SeTa2 (space group P4/nmm) was studied in rVV10, where its V/N equals 19.8 Å³/atom. Experiment gives it a volume of 18.67 Å³/atom (diffraction).
Within r2SCAN+D3(BJ)-ATM+SOC, Cl6Cu2Sn (space group R3) ((0001)-plane biaxial strain: +1.5%) is found to have an E_strained − E_unstrained of 2.022 meV atom⁻¹ and a mean in-plane stress (negative in compression) of 0.906 GPa.
Within r²SCAN, VW2 (space group I4/mmm) is found to have a room-temperature resistivity of 4.7 μΩ-cm.
Within r²SCAN, SSe3Si4Zr4 (space group I4mm) is found to have a Hill-averaged shear modulus GH of 66.27 GPa, a VRH Young's modulus of 157.1 GPa, a frequency of the highest optical mode at Γ in the computed cell of 389.6 cm-1, an E_mix (ref. ZrSiS and ZrSiSe, both P4/nmm) of 7.684 meV atom⁻¹, a Poisson's ratio from the Hill-averaged bulk and shear moduli of 0.185 and a polycrystalline P-wave velocity of 5.558 km s⁻¹.